| Crystal | Space group | System | Method | Remark | Result | experiment |
|---|---|---|---|---|---|---|
| TeMoN2Br2 | P-6m2 | - | GGA-PBE | doubtful | magnetization M 0.06 μ_B/atom | - |
| Ti2N2ClBr | Pmm2, orthorhombic | biaxially strained by +1.5% in the (001) plane | revPBE | - | calculated electronic band gap 0.55 eV | - |
| Ti<sub>3</sub>WSi<sub>8</sub> | Amm2 | - | DFT-LDA | - | density of states within about 0.4 eV of the Fermi energy 0.487 states/eV per atom | - |
| TiO2-II | Pbcn | +0.5% uniaxial strain along [001] | r²SCAN | - | strain energy 0.228 meV atom⁻¹; longitudinal stress in uniaxial tension (+) or compression (−) 1.429 GPa | - |
| Cs<sub>2</sub>MnAs<sub>2</sub>O<sub>7</sub> | Cc | - | PBE+U | - | magnetization M 0.00 μ_B/atom | - |
| TaMo | Cmmm | +1.5% biaxial strain in the (100) plane | GGA-PBE | without LO-TO splitting | highest phonon wavenumber at q = 0 (without LO–TO splitting) 206 cm⁻¹ | - |
| Ag<sub>3</sub>Sn | Pm-3m | - | WC | - | softest optical mode frequency at q = 0 (negative if unstable) 96.23 cm⁻¹ | - |
| FePb<sub>2</sub>TaO<sub>6</sub> | Pmna | - | DFT-LDA | not the ground state | density of states within about 0.4 eV of the Fermi energy 0.263 states/eV per atom; spin polarization ratio near the Fermi energy -42.16 %; maximum spin magnetic moment on a single atom 3.204 μB | FePb2TaO6 (alloy, R3m): ordered moment 3.08 μB (for Fe, 10 K, neutron powder diffraction) |
| TiWVC<sub>2</sub> | R3m | - | r²SCAN | - | unit-cell parameter a 3.011 Å; lattice parameter c 21.27 Å; calculated density 9.149 g/cm³; average nearest-neighbor distance 2.094 Å; d<sub>min</sub>(W–first shell) 2.086 Å; maximum first-shell W–neighbour separation r<sub>max</sub> 2.086 Å | - |
| LiLu<sub>4</sub>AlSe<sub>8</sub> | F-43m | biaxial ε<sub>∥</sub> = +2.4%, (110) plane | GGA-PBEsol | - | electron effective mass 0.25 m_e | - |
| ordered Hf<sub>0.5</sub>Ti<sub>0.5</sub>S<sub>3</sub> | - | two-dimensional crystal | DFT-LDA | - | direction-averaged hole mass m<sub>h</sub> (harmonic mean) 0.398 m_e | - |
| Ba3HfZr2O9 | Cmmm | +1.5% biaxial strain in the (001) plane | GGA-PBEsol | doubtful | direction-averaged hole mass m<sub>h</sub> (harmonic mean) 1.201 m_e | - |
| GeSnMgO<sub>3</sub> | Pmm2 | external pressure of 12 GPa | r²SCAN | - | calculated minimum direct band gap 0.585 eV | - |
| NaBaZrNbO<sub>6</sub> | F-43m | - | optB88-vdW | - | E<sub>f</sub> -3.25 eV/atom | - |
| ordered Sn<sub>0.5</sub>Ge<sub>0.5</sub> | P-3m1 | - | r²SCAN | - | bulk modulus K 51 GPa | - |
| MoPt2-type VPt<sub>2</sub> | - | biaxial ε<sub>∥</sub> = -1.2%, (100) plane | GGA-PBE | - | atomic volume 14.5 Å³ per atom | unstrained VPt2 (Immm): volume 14.39 Å³/atom (diffraction) |
| kesterite Cu2ZnSnSe4 | I-4 | -1% uniaxial strain along [110] | GGA-PBEsol | - | lattice parameter c 11.40 Å; calculated density 5.751 g/cm³; average nearest-neighbor distance 2.418 Å; d<sub>min</sub>(Sn–first shell) 2.587 Å; maximum first-shell Sn–neighbour separation r<sub>max</sub> 2.591 Å; average Poisson strain 0.322 % | unstrained Cu2ZnSnSe4 (I-4): a = 5.685, c = 11.329 Å, density 5.67 g/cm³ |
| GeSi<sub>2</sub>O<sub>6</sub> | C2 | (001) in-plane biaxial strain of +1%, no out-of-plane cell relaxation | rigid-ion Morse (force field) | - | strain energy 0.621 meV atom⁻¹; mean in-plane stress (negative in compression) 0.712 GPa | - |
| TiNbMoSi<sub>6</sub> | P2 | biaxial ε<sub>∥</sub> = +0.75%, (001) plane | r²SCAN | - | unit-cell parameter a 4.743 Å; cell length b 6.555 Å; lattice parameter c 4.716 Å; calculated density 5.300 g/cm³; average nearest-neighbor distance 2.550 Å; d<sub>min</sub>(Ti–first shell) 2.577 Å | - |
| WSeTe | - | two-dimensional crystal | HSEsol | - | calculated electronic band gap 1.83 eV | - |
| 2H-Si<sub>0.5</sub>Ge<sub>0.5</sub> | - | [0001] axis strained uniaxially by -3.6% | r²SCAN | - | strain energy 18.19 meV atom⁻¹; longitudinal stress in uniaxial tension (+) or compression (−) -7.740 GPa | - |
| zirconium germanate (ZrGeO<sub>4</sub>) | P2<sub>1</sub>/c | - | rigid-ion Morse (force field) | - | isotropic shear modulus μ (Hill approximation) 135.3 GPa; Young's modulus E in the Hill approximation 346.7 GPa; Poisson's ratio ν<sub>H</sub> in the Hill approximation 0.281; v<sub>L</sub> (polycrystal) 8.813 km s⁻¹; speed of sound (shear waves, polycrystal) 4.861 km s⁻¹; θ<sub>D</sub> from elastic constants 724.9 K | - |
| ordered MgHf<sub>0.5</sub>Ti<sub>0.5</sub>O<sub>3</sub> | Fm-3m | - | r²SCAN+rVV10 | doubtful | direction-averaged hole mass m<sub>h</sub> (harmonic mean) 1.469 m_e | - |
| WCrO<sub>6</sub> | P4/mmm | - | revPBE | without LO-TO splitting | highest phonon wavenumber at q = 0 (without LO–TO splitting) 836 cm⁻¹ | - |
| TlSe-type thallium indium diselenide | - | - | SevenNet-l3i5 (machine-learned potential) | - | atomic volume 29.9 Å³ per atom | volume 27.90 Å³/atom (diffraction) |
| Sr<sub>2</sub>TiPbO<sub>6</sub> | I4/m | - | r²SCAN | - | electron effective mass 0.39 m_e | - |
| stannite copper zinc germanium selenide | - | - | PBE+D3(BJ) | - | atomic volume 21.9 Å³ per atom | volume 21.73 Å³/atom (diffraction) |
| RbLaAl<sub>2</sub>As<sub>2</sub> | Pm | - | HSE06@PBE | doubtful: the step to a band edge, which was taken from another method's bands, may not hold here | calculated electronic band gap 0.45 eV | - |
| ordered GaTe<sub>0.75</sub>S<sub>0.25</sub> | P3m1 | (0001) in-plane biaxial strain of -3%, no out-of-plane cell relaxation | GW (G0W0@PBE) | - | calculated electronic band gap 0.87 eV | - |
| wurtzite silicon carbide | - | [11-20] axis strained uniaxially by -2.25% | GW (G0W0@PBEsol) | - | calculated minimum direct band gap 5.054 eV | unstrained SiC (3C, F-43m): smallest direct gap 6.0 eV (298 K) |
| ordered Ga<sub>0.5</sub>Al<sub>0.5</sub>As<sub>0.5</sub>Sb<sub>0.5</sub> | P3m1 | biaxial ε<sub>∥</sub> = +1.6%, (0001) plane | PBE+D3(BJ) | - | atomic volume 26.4 Å³ per atom | - |
| VRuSi | F-43m | - | r²SCAN+rVV10 | - | atomic volume 15.3 Å³ per atom | - |